When Co3IrGeSi3 [R3] (P = 6 GPa) is calculated with GGA-PBE, the calculated band gap is 0.00 eV.
When Mo2S3Te [P3m1] (P3m1 order with 20% unlike pairs) is calculated with LDA, the calculated band gap is 0.24 eV.
We ran HSE06@PBE on Cd4SbB3O10 [Cm] and found that its calculated band gap is 2.80 eV.
When CuNi [P-6m2] is calculated with GGA-PBEsol, the calculated band gap is 0.00 eV.
When ordered Cd0.5Hg0.5S0.5Te0.5 [P4/mmm] (constrained to the GeHgSTe lattice) is calculated with r²SCAN, the calculated band gap is 0.00 eV.
We ran r²SCAN on 3R-WS2 [R3m] and found that its calculated band gap is 1.01 eV. Experiment gives WS2 (R3m) an optical gap of 2.07 eV (3R).
When zinc-blende ZnS [F-43m] is calculated with GGA-PBEsol, the calculated band gap is 2.08 eV. In experiments on it, the band gap is 3.8 eV (zincblende, direct).
We ran HSE on beta-sodium disulfide (uniaxial [0001] strain of -1%) and found that its calculated band gap is 2.41 eV.
When Ru2MoTi [P4/mmm] (constrained to the TiTaRu2 lattice) is calculated with GGA-PBE, the calculated band gap is 0.00 eV.
When NaFe4Sb12 [Im-3] is calculated with GGA-PBEsol, the calculated band gap is 0.00 eV. Measurements on it find a band gap of 0 eV (a metal, no gap).
When ordered Cd0.25Mg0.75Se0.5Te0.5 [Pm] is calculated with HSE06@PBE, the calculated band gap is 1.99 eV.
When NiCoSi2 [Pmn21] (+1% equibiaxial strain in (100)) is calculated with LDA, the calculated band gap is 0.00 eV.